Simulation summary

compound  space group  system  experiment  theory  remark  result
Si2GeN4  P21/m  +2% uniaxial deformation along [010]  -  PET-OMAD-S+D3(BJ) (machine-learned potential)  -  strain-induced change in total energy 5.716 meV atom⁻¹; uniaxial stress σ (positive in tension) 8.278 GPa
VWSi4  C2/m  -  -  r2SCAN  -  shortest W–neighbor distance in the first coordination shell 2.604 angstrom; largest W–ligand distance in the first coordination shell 2.613 angstrom
BiFeTa2O8  Cm  -  -  PBE+U  -  net magnetic moment μ 0.4 μ_B/atom
Zn4Te2SSe  Amm2  -  -  PBE+D4+SOC  -  electron band mass 0.11 m0
rock-salt ZrN  -  -  formation enthalpy -365.5 kJ/mol (298 K)  PET-OMat-S (machine-learned potential)  -  heat of formation -1.8 eV atom⁻¹
L12 ScIn3  -  -  volume 22.18 Å³/atom (diffraction)  PBE  -  volume per atom 23 Å³ per atom
Al3GaSb2As2  Cmm2  +2.4% biaxial strain in the (001) plane  -  PBEsol  -  largest Sb–ligand distance in the first coordination shell 2.651 angstrom; lattice strain perpendicular to the (001) planes -2.413 %
Au2Ag  P63/mmc  -  -  PBE+D4  -  volume per atom 17 Å³ per atom
HfNb3O8  P-42m  -  -  r2SCAN  -  heat of formation -2.9 eV atom⁻¹
Al4Hf2C5  R-3m  -  -  PBEsol  -  heat of formation -0.4 eV atom⁻¹
TiZr2TaSe8  C2/m  -  -  PBE+D3(BJ)  -  lattice parameter along the a axis 24.85 angstrom; lattice parameter b 3.597 angstrom; c 6.232 angstrom; volumetric mass density 6.424 g/cm3; ⟨dNN⟩ 2.626 angstrom; lattice parameter β (conventional cell) 104.5 deg
KBiZr2O6  Pmm2  +3.6% uniaxial deformation along [010]  -  MACE-MPA-0 (machine-learned potential)  -  strain-induced change in total energy 8.395 meV atom⁻¹; uniaxial stress σ (positive in tension) 4.739 GPa
β-SnSe  -  (010) in-plane biaxial strain of -0.8%  unstrained SnSe (Fm-3m): volume 27.27 Å³/atom (diffraction)  rev-vdW-DF2  -  volume per atom 26 Å³ per atom
Ti3Te4  C2/m  +1% biaxial strain in the (001) plane  -  PBE  -  density of states within about 0.2 eV of the Fermi energy 0.982 states/eV per atom; strain-induced change in total energy 1.694 meV atom⁻¹; average of the two in-plane principal stresses (tension taken as positive) 1.086 GPa
ordered Si0.5Ge0.25Sn0.25  R3m  -  -  PET-OMat-S (machine-learned potential)  -  lowest optical phonon frequency at Γ (imaginary shown as negative) 66.58 cm^-1
NiAs-type SnCu  P63/mmc  -3% uniaxial strain along [0001]  unstrained SnCu (P63/mmc): volume 19.33 Å³/atom (diffraction)  PET-OMat-S (machine-learned potential)  -  volume per atom 19 Å³ per atom
ordered CdS0.5Se0.5  R3m  -  -  PET-OMat-S (machine-learned potential)  -  volume per atom 28 Å³ per atom
Sr2GaTaO6  I4/m  -  -  PBE  -  electron band mass 1.39 m0
Ba2ZrTiO6  I4/mmm  keeping the Ba2ZrPbO6 lattice  -  rev-vdW-DF2  -  electron band mass 0.66 m0
Sc4InN5  I4/mmm  +2% uniaxial strain along [110]  -  PBE  -  computed Eg (direct) 0.190 eV
NaLiTi2O4  C2/m  under biaxial strain of +2% in the (001) plane, other dimensions fixed  -  LDA  -  density of states within about 0.2 eV of the Fermi energy 0.474 states/eV per atom
GaSb  -  -0.75% uniaxial deformation along [110]  -  PET-MAD-S 1.6 (machine-learned potential)  -  volume per atom 29 Å³ per atom
Y2ScAlN4  R3m  -  -  r²SCAN+rVV10  -  electron band mass 0.27 m0
Li2AgAl  F-43m  -  -  PET-OMAD-S (machine-learned potential)  -  heat of formation -0.2 eV atom⁻¹
HfTa2Ge6  C222  -  -  r2SCAN  -  lattice parameter along the a axis 5.013 angstrom; lattice parameter b 8.642 angstrom; c 6.830 angstrom; volumetric mass density 10.96 g/cm3; ⟨dNN⟩ 2.676 angstrom; shortest Hf–neighbor distance in the first coordination shell 2.726 angstrom
CrPSe4  -  sheet  -  LDA  -  maximum site-projected spin moment 3.138 μ_B
Ge5SSe2Te2  P1  -  -  r2SCAN  -  electron band mass 0.26 m0
PbMgSSe  Pmm2  -  -  PET-OMat-S (machine-learned potential)  -  bulk elastic modulus 34 GPa
InF3  Pm-3m  -2.4% biaxial strain in the (001) plane  -  TASK  -  electron band mass 0.47 m0
HfTa2Nb2N5  I4mm  under biaxial strain of +1.6% in the (001) plane, other dimensions fixed  -  PBEsol  -  ⟨dNN⟩ 2.196 angstrom; shortest Nb–neighbor distance in the first coordination shell 2.203 angstrom; largest Nb–ligand distance in the first coordination shell 2.366 angstrom
TaWC2  P4/mmm  (001) in-plane biaxial strain of -1.5%  -  PBEsol  doubtful  strain-induced change in total energy 14.96 meV atom⁻¹
FeCoAu  Pmm2  -  -  SevenNet-l3i5 (machine-learned potential)  -  lowest optical phonon frequency at Γ (imaginary shown as negative) -115.4 cm^-1